Computed values

## fluorite-type lutetium dihydride
PET-OMAD-S (machine-learned potential) results
VRH shear modulus G: 98.33 GPa
E<sub>VRH</sub>: 226.9 GPa
stiffness matrix element C11: 236.4 GPa
stiffness matrix element C12: 45.57 GPa
stiffness matrix element C44: 100.3 GPa
Poisson's ratio (Voigt–Reuss–Hill average): 0.154

## scheelite-type NaO<sub>4</sub>Re
PET-OMAD-S (machine-learned potential) results
VRH shear modulus G: 12.62 GPa
E<sub>VRH</sub>: 32.87 GPa
stiffness matrix element C11: 46.99 GPa
stiffness matrix element C12: 10.70 GPa
stiffness matrix element C13: 21.72 GPa
stiffness matrix element C33: 49.50 GPa

## S1 Te2 Zn3 (space group #119)
PET-OMAD-S (machine-learned potential) results
VRH shear modulus G: 26.77 GPa
E<sub>VRH</sub>: 69.18 GPa
stiffness matrix element C11: 102.8 GPa
stiffness matrix element C12: 22.11 GPa
stiffness matrix element C13: 42.93 GPa
stiffness matrix element C33: 77.66 GPa

## lithium thallium selenide LiTlSe<sub>2</sub> (space group #122)
PET-OMAD-S (machine-learned potential) results
VRH shear modulus G: 12.00 GPa
E<sub>VRH</sub>: 31.76 GPa
stiffness matrix element C11: 37.17 GPa
stiffness matrix element C12: 23.87 GPa
stiffness matrix element C13: 26.10 GPa
stiffness matrix element C33: 45.85 GPa

## B2 rhodium aluminide
PET-OMAD-S (machine-learned potential) results
VRH shear modulus G: 99.10 GPa
E<sub>VRH</sub>: 253.3 GPa
stiffness matrix element C11: 299.4 GPa
stiffness matrix element C12: 135.8 GPa
stiffness matrix element C44: 112.7 GPa
highest Gamma-point phonon wavenumber of the calculated cell: 328.7 1/cm

## rocksalt rubidium iodide, at a pressure of 2 GPa
PET-OMAD-S (machine-learned potential) results
VRH shear modulus G: 6.10 GPa
E<sub>VRH</sub>: 16.69 GPa
stiffness matrix element C11: 52.11 GPa
stiffness matrix element C12: 5.37 GPa
stiffness matrix element C44: 1.29 GPa
Poisson's ratio (Voigt–Reuss–Hill average): 0.367
expt.: RbI (Fm-3m): C44 = 2.78 GPa (on a single crystal); RbI (Fm-3m) at ambient pressure: shear modulus = 5.03 GPa, Young's modulus = 13 GPa (polycrystal, 298 K); RbI (NaCl structure, Fm-3m) at ambient pressure: Poisson's ratio = 0.304 (polycrystal, 298 K, Voigt-Reuss-Hill average of single-crystal constants, from single-crystal elastic constants); RbI (cubic, Fm-3m) at ambient pressure: C12 = 3.82 GPa (single crystal, 300 K); RbI (rock-salt, Fm-3m) at ambient pressure: C11 = 25.6 GPa (single crystal, 300 K)

## chalcopyrite-type zinc tin antimonide
DFT (PBE) results
VRH shear modulus G: 22.69 GPa
E<sub>VRH</sub>: 57.58 GPa
stiffness matrix element C11: 61.98 GPa
stiffness matrix element C12: 31.45 GPa
stiffness matrix element C13: 30.95 GPa
stiffness matrix element C33: 63.18 GPa

## ordered Ga<sub>0.25</sub>Al<sub>0.75</sub>N (space group #121), biaxial ε<sub>∥</sub> = -3%, (100) plane
DFT (PBEsol) results
VRH shear modulus G: 111.6 GPa
E<sub>VRH</sub>: 286.8 GPa
ΔE vs. the undeformed cell: 17.77 meV/atom
direction-averaged in-plane stress σ<sub>ip</sub> (positive for tension): -9.187 GPa
Poisson's ratio (Voigt–Reuss–Hill average): 0.285

## ordered Hf<sub>0.5</sub>Ti<sub>0.5</sub>NiSn (space group #115)
DFT (PBEsol) results
VRH shear modulus G: 78.30 GPa
E<sub>VRH</sub>: 197.7 GPa
highest Gamma-point phonon wavenumber of the calculated cell: 254.1 1/cm
HfNiSn–TiNiSn mixing energy (F-43m endmembers as reference): 10.76 meV/atom
Poisson's ratio (Voigt–Reuss–Hill average): 0.262
longitudinal sound speed in the polycrystalline material: 5.159 km/s

## Ca1 N1 Sb1 Sr2 (space group #123)
PET-OMAD-S (machine-learned potential) results
VRH shear modulus G: 42.60 GPa
E<sub>VRH</sub>: 100.6 GPa
highest Gamma-point phonon wavenumber of the calculated cell: 277.0 1/cm
Poisson's ratio (Voigt–Reuss–Hill average): 0.181
longitudinal sound speed in the polycrystalline material: 4.880 km/s
polycrystalline transverse sound velocity: 3.046 km/s

## α-titanium (space group #194)
EAM (force field) results
VRH shear modulus G: 37.82 GPa
E<sub>VRH</sub>: 101.4 GPa
stiffness matrix element C11: 149.5 GPa
stiffness matrix element C12: 88.72 GPa
stiffness matrix element C13: 68.72 GPa
stiffness matrix element C33: 202.5 GPa
expt.: shear modulus = 44.7 GPa (298 K, ultrasonic sound velocities), Young's modulus = 120 GPa (typical value), C11 = 162.4 GPa (α, hexagonal close-packed, single crystal, 298 K, adiabatic), C12 = 92 GPa (hcp), C13 = 69 GPa (α, hexagonal close-packed, single crystal, 298 K, adiabatic), C33 = 183 GPa (hcp, single crystal, 298 K)

## 2H-copper indium oxide
PET-OMAD-S (machine-learned potential) results
VRH shear modulus G: 31.49 GPa
E<sub>VRH</sub>: 87.53 GPa
stiffness matrix element C11: 176.2 GPa
stiffness matrix element C12: 80.13 GPa
stiffness matrix element C13: 101.7 GPa
stiffness matrix element C33: 331.8 GPa